Computed values

Task: estimate the r2SCAN meta-GGA result for KGaPH (P3m1).
Answer: static dielectric constant 9.0

Task: estimate the DFT (PBEsol) result for Cd$_3$Be$_3$S$_2$Se$_4$ (P3m1, No. 156) (remark: doubtful).
Answer: static dielectric constant 9.7

Task: estimate the r2SCAN meta-GGA result for beta-Lu$_2$Si$_2$O$_7$ (biaxial ε$_∥$ = +3%, (100) plane).
Answer: static dielectric constant 8.7

Q: What does r²SCAN+D4 give for Ba$_4$SeTe$_3$ (Pmmm, No. 47)?
A: The static dielectric constant is 12.3.

Task: estimate the DFT (PBEsol) result for LaScIn$_2$N$_4$ (C2/m, No. 12).
Answer: static dielectric constant 81.9

Task: estimate the DFT (PBEsol) result for FrNaTe (P4/nmm, No. 129).
Answer: static dielectric constant 9.1

Q: What does r2SCAN meta-GGA give for La$_3$NOSeS (Cm, No. 8)?
A: The static dielectric constant is 19.2.

Task: estimate the DFT (PBEsol) result for Mg$_2$Cd$_3$S$_5$ (R3m, No. 160) (biaxial ε$_∥$ = +0.75%, (0001) plane).
Answer: static dielectric constant 8.4

Q: What does DFT (PBEsol) give for YIn$_2$Cu$_3$O$_6$ (C2/m, No. 12) (remark: doubtful)?
A: The static dielectric constant is 10.6.

Task: estimate the r2SCAN meta-GGA result for MgB$_2$GeN$_4$ (I$\bar{4}$2m, No. 121) (-2.4% uniaxial strain parallel to [100]).
Answer: static dielectric constant 11.1

Task: estimate the DFT (PBEsol) result for Ba$_2$CN$_2$Br$_2$ (C2/m, No. 12) (-1.5% (001) biaxial strain, out-of-plane dimension fixed).
Answer: static dielectric constant 7.8

Q: What does r2SCAN meta-GGA give for NaScGeO$_4$ (I$\bar{4}$, No. 82)?
A: The static dielectric constant is 6.0.

Task: estimate the DFT (PBEsol) result for Ca$_3$Sc$_4$O$_9$ (R3, No. 146).
Answer: static dielectric constant 18.8

Task: estimate the r2SCAN meta-GGA result for Ga$_2$SeS$_2$ (Imm2, No. 44) (remark: doubtful).
Answer: static dielectric constant 9.4

Q: What does DFT (PBEsol) give for Al$_2$SSe$_2$ (Cc, No. 9)?
A: The static dielectric constant is 9.5.

Q: What does DFT (PBEsol) give for Cs$_2$Ac$_2$SeS$_3$ (Pm, No. 6) (uniaxial ε_[100] = +1.6%, ε$_⊥$ = 0)?
A: The static dielectric constant is 12.8.

Q: What does r²SCAN+D4 give for Zn$_2$GaPN$_4$ (I$\bar{4}$, No. 82)?
A: The static dielectric constant is 9.8.

Q: What does DFT (PBEsol) give for Sr$_3$Ca$_3$SnS$_8$ (R$\bar{3}$m, No. 166) (remark: doubtful)?
A: The static dielectric constant is 11.1.

Q: What does DFT (PBEsol) give for LiCd$_2$AlS$_4$ (I$\bar{4}$2m, No. 121)?
A: The static dielectric constant is 8.3.

Task: estimate the r2SCAN meta-GGA result for Ba$_2$H$_3$Br (P$\bar{3}$m1, No. 164) (sheared by +1.5% between the [11$\bar{2}$0] and [1$\bar{1}$00] axes).
Answer: static dielectric constant 10.6

Task: estimate the DFT (PBEsol) result for BaSr$_3$Mg$_2$P$_4$ (Cm, No. 8).
Answer: static dielectric constant 15.7

Task: estimate the DFT (PBEsol) result for BaHAt (P4/nmm, No. 129).
Answer: static dielectric constant 10.5

Task: estimate the r²SCAN+D3(BJ)-ATM result for cubic BaZrO3 (Pm-3m).
Answer: static dielectric constant 51.6
As measured, BaZrO3 (Pm-3m) has a static permittivity of 43 (ceramic, at 1 MHz).

Q: What does r2SCAN meta-GGA give for alpha-Li$_2$O (+4.5% uniaxial strain parallel to [001])?
A: The static dielectric constant is 7.6.
Measurements on unstrained Li2O (Fm-3m) find a static permittivity of 6 (at 7-15 GHz, before irradiation, microwave cavity perturbation).

Q: What does DFT (PBEsol) give for CaO (P6$_3$/mmc, No. 194) (biaxial ε$_∥$ = +0.75%, (0001) plane)?
A: The static dielectric constant is 14.5.
In the lab, unstrained CaO (Fm-3m) shows a static permittivity of 11.1 (infrared dielectric response).

Task: estimate the r2SCAN meta-GGA result for Cs$_3$BS$_3$ (P6$_3$/m, No. 176).
Answer: static dielectric constant 3.8

Q: What does DFT (PBEsol) give for MgCd$_2$BeSe$_4$ (Pm, No. 6) (remark: doubtful)?
A: The static dielectric constant is 9.5.

Task: estimate the r2SCAN meta-GGA result for RbKH$_2$Cl$_4$ (I422, No. 97).
Answer: static dielectric constant 8.4

Task: estimate the DFT (PBEsol) result for MgBe$_3$P$_2$N$_6$ (P1, No. 1).
Answer: static dielectric constant 9.4

Q: What does DFT (PBEsol) give for CdHgZn3S5 (Imm2) (remark: doubtful)?
A: The static dielectric constant is 11.6.

Task: estimate the DFT (PBEsol) result for CdMg$_4$S$_4$Se (I$\bar{4}$m2, No. 119).
Answer: static dielectric constant 7.3

Task: estimate the DFT (PBEsol) result for K$_3$Li$_3$P$_2$ (R$\bar{3}$m, No. 166).
Answer: static dielectric constant 16.1